First-principles data

Mo6PbSe4S4 in P-1 | PET-OMat-S (machine-learned potential) (remark: without LO-TO splitting) | maximum zone-center phonon frequency (no LO-TO splitting) 408 cm⁻¹
Ti2Fe4GeC in R-3m | PET-OMat-S (machine-learned potential) (remark: without LO-TO splitting) | maximum zone-center phonon frequency (no LO-TO splitting) 345 cm⁻¹
CoBC in P-6m2 | MACE-MPA-0 (machine-learned potential) (remark: without LO-TO splitting) | maximum zone-center phonon frequency (no LO-TO splitting) 738 cm⁻¹
MoTe2, sheet, +0.5% biaxial strain in its plane | DFT (PBE) (remark: without LO-TO splitting) | maximum zone-center phonon frequency (no LO-TO splitting) 280 cm⁻¹
Pt3S2Se4 in C2/m | optB88-vdW (remark: doubtful: it relaxed to a cell whose proportions differ from the given one's by over 8%; without LO-TO splitting) | maximum zone-center phonon frequency (no LO-TO splitting) 307 cm⁻¹
YTaO4 in I-4m2 | MACE-MPA-0 (machine-learned potential) (remark: without LO-TO splitting) | maximum zone-center phonon frequency (no LO-TO splitting) 671 cm⁻¹; vs observed: YTaO4 (M fergusonite (monoclinic)): highest zone-centre phonon = 825 cm⁻¹ (Raman-active modes only, Raman spectroscopy)
AgO4I in I-42m, +2% biaxial strain in the (001) plane | PBE+D3(BJ) (remark: without LO-TO splitting) | maximum zone-center phonon frequency (no LO-TO splitting) 762 cm⁻¹
AuZn in Fd-3m, on the lattice of LiZn | r2SCAN meta-GGA (remark: without LO-TO splitting) | maximum zone-center phonon frequency (no LO-TO splitting) 189 cm⁻¹
Sc2AlN3 in I4/mmm, +3% [110] uniaxial strain | optB86b-vdW (remark: without LO-TO splitting) | maximum zone-center phonon frequency (no LO-TO splitting) 719 cm⁻¹
half-Heusler YPdBi in F-43m, +2% [110] uniaxial strain | PET-MAD-S 1.6 (machine-learned potential) (remark: without LO-TO splitting) | maximum zone-center phonon frequency (no LO-TO splitting) 156 cm⁻¹
CdMgTe2 in P3m1 | DFT (PBE) (remark: without LO-TO splitting) | maximum zone-center phonon frequency (no LO-TO splitting) 235 cm⁻¹
NbW2Mo in P4mm | DFT (PBEsol) (remark: without LO-TO splitting) | maximum zone-center phonon frequency (no LO-TO splitting) 262 cm⁻¹
Pb2SiC in R3m | MACE-MPA-0 (machine-learned potential) (remark: doubtful: it relaxed to a cell whose proportions differ from the given one's by over 8%; without LO-TO splitting) | maximum zone-center phonon frequency (no LO-TO splitting) 691 cm⁻¹
SnSiC2 in P63mc | DFT (PBEsol) (remark: without LO-TO splitting) | maximum zone-center phonon frequency (no LO-TO splitting) 877 cm⁻¹
alpha-GeTe, (10-10) biaxial strain, ε = -2.4% | DFT (PBE) (remark: without LO-TO splitting) | maximum zone-center phonon frequency (no LO-TO splitting) 167 cm⁻¹; vs observed: unstrained GeTe (rhombohedral ferroelectric, R3m): highest zone-centre phonon = 127 cm⁻¹ (Raman scattering)
2H-CuAlO2 in P63/mmc, [0001] axis strained by -4.5%, remaining dimensions unchanged | rigid-ion Morse (force field) (remark: without LO-TO splitting) | maximum zone-center phonon frequency (no LO-TO splitting) 1194 cm⁻¹; vs observed: unstrained CuAlO2 (delafossite, R-3m): highest zone-centre phonon = 767 cm⁻¹ (powder, Raman spectroscopy)
Sc6InN7 in R-3m | PET-OMat-S (machine-learned potential) (remark: without LO-TO splitting) | maximum zone-center phonon frequency (no LO-TO splitting) 630 cm⁻¹
Cd3SSeTe in P3m1 | r2SCAN meta-GGA (remark: without LO-TO splitting) | maximum zone-center phonon frequency (no LO-TO splitting) 283 cm⁻¹
rock-salt TiN in Fm-3m, -3.6% [111] uniaxial strain | DFT (PBEsol) (remark: without LO-TO splitting) | maximum zone-center phonon frequency (no LO-TO splitting) 558 cm⁻¹
Nb7Mo in Pm-3 | GFN1-xTB (tight binding) (remark: without LO-TO splitting) | maximum zone-center phonon frequency (no LO-TO splitting) 288 cm⁻¹
MgCdSn2O6 in R3 | SevenNet-l3i5+D3(BJ) (machine-learned potential) (remark: without LO-TO splitting) | maximum zone-center phonon frequency (no LO-TO splitting) 615 cm⁻¹
Mg3Hg2ZnTe6 in P3m1 | PET-MAD-S 1.6 (machine-learned potential) (remark: without LO-TO splitting) | maximum zone-center phonon frequency (no LO-TO splitting) 281 cm⁻¹
ScTaV4 in F-43m | PET-OMat-S (machine-learned potential) (remark: without LO-TO splitting) | maximum zone-center phonon frequency (no LO-TO splitting) 275 cm⁻¹
hexagonal close-packed Nb | DFT (PBE) (remark: without LO-TO splitting) | maximum zone-center phonon frequency (no LO-TO splitting) 238 cm⁻¹